CaO2 [C2/c], Y substituting for Ca, 12.5% Y by r²SCAN => unit-cell edge length a 7.175 Å, b-axis length 3.544 Å, unit-cell parameter c 6.718 Å, average distance from the dopant site to its 8 nearest neighbors 2.359 Å, change in cell volume per atom 0.366 %
Ni2Se3S, neutral Se antisite on the Ni site (next to 2 S and 4 Se) in a sheet, 36-atom cell, from the pure elements by r²SCAN => energy of formation 1.98 eV
Ta5Cr (110) [#12], 9.1 Å film by r²SCAN (remark: doubtful) => density of electronic states g(E) within roughly 0.2 eV on either side of the Fermi level 1.087 states/eV per atom
Cd3S2Te [P63mc], neutral Cd-on-Te antisite, 48-atom cell by MS1 (remark: doubtful) => total spin magnetic moment of the cell 0.247 μ_B, highest spin moment of any atom 0.022 μ_B
In5NP3As (010) [#8], 8.1 Å film by HISS => ionisation energy 5.97 eV
C3NH5Br [#2], ultrathin sheet, 2 layers by r²SCAN => direction-averaged hole mass m_h (harmonic mean) 6.784 m0
Sr2HfS4 (100) [#55], 7.3 Å film by HSE12s+SOC (remark: doubtful: it includes the strain energy of another functional's geometry) => surface energy per unit area 0.88 J/m^2
MoGe2 [#180] by PET-OMat-S (machine-learned potential) => atomic volume 15.4 Å³ per atom [lab value: MoGe2 (Pnma): volume = 15.65 Å³/atom (diffraction)]
Mg2CdTe3 (010) [#9], 13.7 Å film by HSE06 => theoretical smallest direct gap 2.848 eV
Ta4MoCr (110) [#123], 11.2 Å film by PBEsol => density of electronic states g(E) within roughly 0.2 eV on either side of the Fermi level 0.948 states/eV per atom
PtAu3 [#12], neutral interstitial H atom, 32-atom cell, Pt-rich by r²SCAN => energy of formation 0.53 eV
YWN2 (001) [#62], 5.2 Å film by HSE06 => work function φ 4.23 eV
K2CdSn [Cmcm], neutral Cd interstitial, 32-atom cell by HSE06 => theoretical width of the largest electronic gap close to E_F 0.249 eV, theoretical energy gap between occupied and unoccupied states 0.249 eV
FeCo5 [#155], Ni replacing Fe, 1 in 4 by r²SCAN => density of electronic states g(E) within roughly 0.4 eV on either side of the Fermi level 0.864 states/eV per atom, spin polarisation in the vicinity of the Fermi level -72.75 %, total spin magnetic moment of the cell 43.67 μ_B, highest spin moment of any atom 2.835 μ_B
La2Zn3Al6 [#189] by PET-OMat-S (machine-learned potential) => atomic volume 20.4 Å³ per atom
double perovskite La2NiRuO6 (010), 11.3 Å film by HSE06 => magnetic moment per atom 0.40 μ_B/atom
ZrTiSe2Te2, Br replacing Te (site 4 of 4) in a sheet, 1 in 12 by PBEsol (remark: doubtful) => density of electronic states g(E) within roughly 0.4 eV on either side of the Fermi level 0.436 states/eV per atom
LaIrSn3 [I4mm], (100) surface, 4.8 Å film by HSE06 => density of electronic states g(E) within roughly 0.2 eV on either side of the Fermi level 0.674 states/eV per atom
Bi2Sb6Te9S3 [#6] by PBEsol => average electron effective mass 0.19 m0
W2SeTe3 [#164], As replacing Se, 1 in 8 by r2SCAN+rVV10 => unit-cell edge length a 3.482 Å, unit-cell parameter c 27.80 Å, average distance from the dopant site to its 3 nearest neighbors 2.533 Å, change in cell volume per atom -0.094 %
Pb4SSe3 [#25] by HSE06 => theoretical width of the largest electronic gap close to E_F 0.670 eV, theoretical energy gap between occupied and unoccupied states 0.670 eV
NaAg2Cl3 [I4/mmm], (100) surface, 7.8 Å film by HSE06 => theoretical smallest direct gap 3.184 eV
CaAu2GaAl (100) [#119], 8.3 Å film by r2SCAN+SOC => work function φ 3.97 eV
Y3InO [Pm-3m], Sn substituting for In, 1 in 8 by PBEsol => density of electronic states g(E) within roughly 0.4 eV on either side of the Fermi level 0.636 states/eV per atom
Au2GaTe3 [#9], I replacing Te (site 3 of 3), 1 in 18 by r2SCAN+SOC (remark: doubtful: it includes the strain energy of another functional's geometry) => energy of substitution -0.11 eV
Pb7Se5Te2 [#12], Bi replacing Pb (site 1 of 4), 1 in 21 by r²SCAN => theoretical width of the largest electronic gap close to E_F 0.591 eV, theoretical energy gap between occupied and unoccupied states 0.000 eV
CsRbC2 [Pnma], neutral Cs-on-Rb antisite, 32-atom cell, from the pure elements by HSE06 (remark: doubtful: it includes the strain energy of another functional's geometry) => energy of formation 0.13 eV
Nb4CuNiAl6 [#10] by r²SCAN => atomic volume 14.9 Å³ per atom
CoPt3Se8 [#166] by PBEsol+DMFT => largest lasting magnetic moment of any d shell in the paramagnetic regime 0.073 μ_B, max. instantaneous d moment 1.322 μ_B
MgLaIrGe2, (100) film, about 12 Å thick by HSE06 => theoretical E_gap 0.00 eV
W2TiMoTe8 [#187], neutral Te self-interstitial, 36-atom cell by r2SCAN+rVV10 (remark: doubtful: the cells may differ in a second way, such as a distortion that only some of them made, so their differences needn't come from the stated change) => largest host-atom relaxation distance 1.937 Å
Pd4Ni4Ge5Si3 [Pm], Cu substituting for Ni (next to 5 Ge, 3 Ni, 1 Pd and 1 Si), 1 in 8 by r²SCAN => density of electronic states g(E) within roughly 0.4 eV on either side of the Fermi level 0.302 states/eV per atom